{"formula": "brannerite-type O₆V₂Zn", "xc": "DFT (r2SCAN)", "volume per atom [Å³/atom]": 11.0, "observed": "O6V2Zn (C2): volume 11.07 Å³/atom (diffraction)"}